Task: estimate the LDA result for tetragonal CdRbSb in P4/nmm, No. 129 (+1.2% equibiaxial strain in (001)) (remark: without LO-TO splitting).
Answer: top zone-centre optical mode 146 1/cm

Q: What does LDA give for cubic TiK4Se4 in P-43m, No. 215 (remark: without LO-TO splitting)?
A: The top zone-centre optical mode is 345 1/cm.

Task: estimate the PET-OMAD-S+D3(BJ) (machine-learned potential) result for tetragonal LiNaH2 in P4/mmm, No. 123 (remark: without LO-TO splitting).
Answer: top zone-centre optical mode 1079 1/cm

Q: What does PBE give for ZrGeO4 in Cmmm (remark: without LO-TO splitting)?
A: The top zone-centre optical mode is 747 1/cm.
In the lab, ZrGeO4 (I41/a) shows a highest zone-centre phonon of 802 cm⁻¹ (powder, Raman spectroscopy).

Q: What does PBEsol give for trigonal ZnMgAsF in P3m1, No. 156 (remark: without LO-TO splitting)?
A: The top zone-centre optical mode is 401 1/cm.

Q: What does r²SCAN give for cubic indium monosulfide in Fm-3m, No. 225 (remark: without LO-TO splitting)?
A: The top zone-centre optical mode is 124 1/cm.
When InS (Pnnm) is measured, the highest zone-centre phonon is 317.6 cm⁻¹ (single crystal, 300 K, Raman scattering).

Q: What does GFN1-xTB (tight binding) give for hexagonal B2NP in P-6m2, No. 187 (at 2 GPa) (remark: without LO-TO splitting)?
A: The top zone-centre optical mode is 1375 1/cm.

Q: What does PET-OMat-S (machine-learned potential) give for Mn2InB2 in Cmmm (remark: without LO-TO splitting)?
A: The top zone-centre optical mode is 882 1/cm.

Q: What does SevenNet-0 (machine-learned potential) give for Sr2SnPbO6 in P4mm (remark: without LO-TO splitting)?
A: The top zone-centre optical mode is 656 1/cm.

Q: What does MS2 give for a sheet of MoSe2 (remark: without LO-TO splitting)?
A: The top zone-centre optical mode is 361 1/cm.

Task: estimate the PBE result for hexagonal-diamond germanium in P63/mmc, No. 194 ([11-20], [0001] shear strain component = +1.2%) (remark: without LO-TO splitting).
Answer: top zone-centre optical mode 283 1/cm
Experiment gives unstrained Ge (4-layer polytype, P63/mmc) a highest zone-centre phonon of 299 cm⁻¹ (powder, Raman).

Task: estimate the PBEsol result for greenockite (cadmium sulfide) (remark: without LO-TO splitting).
Answer: top zone-centre optical mode 296 1/cm
When CdS (F-43m) is measured, the highest zone-centre phonon is 246 cm⁻¹ (film, 4.1 nm, 100 K, in situ resonant Raman).

Task: estimate the PET-OMat-S (machine-learned potential) result for trigonal Pb2SnSeTe2 in P-3m1, No. 164 (remark: without LO-TO splitting).
Answer: top zone-centre optical mode 134 1/cm

Q: What does PET-MAD-S 1.6 (machine-learned potential) give for orthorhombic WNb2Ge6 in C222, No. 21 (remark: without LO-TO splitting)?
A: The top zone-centre optical mode is 263 1/cm.

Task: estimate the GFN1-xTB (tight binding) result for a 2D sheet of platinum disulfide (remark: without LO-TO splitting).
Answer: top zone-centre optical mode 325 1/cm

Task: estimate the PET-MAD-S 1.6+D3(BJ) (machine-learned potential) result for zinc-blende CdTe in F-43m (+2% biaxial strain in the (111) plane) (remark: without LO-TO splitting).
Answer: top zone-centre optical mode 136 1/cm
In experiments on unstrained CdTe (F-43m), the highest zone-centre phonon is 141 cm⁻¹ (Raman scattering).

Q: What does WC give for Li2O in Pn-3m (remark: without LO-TO splitting)?
A: The top zone-centre optical mode is 745 1/cm.
Experiment gives Li2O (antifluorite, Fm-3m) a highest zone-centre phonon of 520 cm⁻¹ (powder, Raman spectroscopy).

Q: What does GFN1-xTB (tight binding) give for cubic InAl3P4 in P-43m, No. 215 (+1% [001] uniaxial strain) (remark: without LO-TO splitting)?
A: The top zone-centre optical mode is 359 1/cm.

Task: estimate the MEAM (force field) result for rock-salt TiN in Fm-3m (+1.5% uniaxial strain along [111]) (remark: without LO-TO splitting).
Answer: top zone-centre optical mode 540 1/cm

Q: What does PET-OMat-S (machine-learned potential) give for orthorhombic VTiO4 in Pnc2, No. 30 (remark: without LO-TO splitting)?
A: The top zone-centre optical mode is 750 1/cm.

Task: estimate the PBE result for GaBP2 in P-4m2 (remark: without LO-TO splitting).
Answer: top zone-centre optical mode 663 1/cm

Q: What does CHGNet 0.3.0 (machine-learned potential) give for L10 NiFe in P4/mmm (+5.4% shear strain between [110] and [001]) (remark: without LO-TO splitting)?
A: The top zone-centre optical mode is 186 1/cm.

Q: What does MACE-MPA-0 (machine-learned potential) give for monoclinic BiCo2CuO4 in C2/m, No. 12 (remark: without LO-TO splitting)?
A: The top zone-centre optical mode is 561 1/cm.

Task: estimate the PBEsol result for InGa2P3 in Imm2 (remark: without LO-TO splitting).
Answer: top zone-centre optical mode 374 1/cm

Q: What does PBEsol give for orthorhombic GeSiO4 in Cmmm, No. 65 (ε_biax = +3% in the (001) plane, all other strains zero) (remark: without LO-TO splitting)?
A: The top zone-centre optical mode is 802 1/cm.

Task: estimate the SevenNet-l3i5 (machine-learned potential) result for rhombohedral AlGaS3 in R-3, No. 148 (remark: without LO-TO splitting).
Answer: top zone-centre optical mode 377 1/cm

Task: estimate the PET-OMat-S (machine-learned potential) result for orthorhombic Cu3MgO4 in Amm2, No. 38 (remark: without LO-TO splitting).
Answer: top zone-centre optical mode 597 1/cm

Task: estimate the optB88-vdW result for 2H-tungsten diselenide (remark: without LO-TO splitting).
Answer: top zone-centre optical mode 296 1/cm
Experimentally, WSe2 (P63/mmc) has a highest zone-centre phonon of 310 cm⁻¹ (resonant Raman scattering).

Q: What does SevenNet-l3i5+D3(BJ) (machine-learned potential) give for tetragonal calcium hydride bromide in P4/nmm, No. 129 (+1% equibiaxial strain in (001)) (remark: without LO-TO splitting)?
A: The top zone-centre optical mode is 1162 1/cm.

Q: What does PBEsol give for InAl2AsBi2 in Cm (on the lattice of InAl2AsSb2) (remark: without LO-TO splitting)?
A: The top zone-centre optical mode is 356 1/cm.

Task: estimate the SevenNet-0 (machine-learned potential) result for tetragonal Ga2Ni2LuC in I4/mmm, No. 139 (remark: without LO-TO splitting).
Answer: top zone-centre optical mode 605 1/cm

Task: estimate the PBE result for tetragonal Cu2AgPd in P4/mmm, No. 123 (remark: without LO-TO splitting).
Answer: top zone-centre optical mode 231 1/cm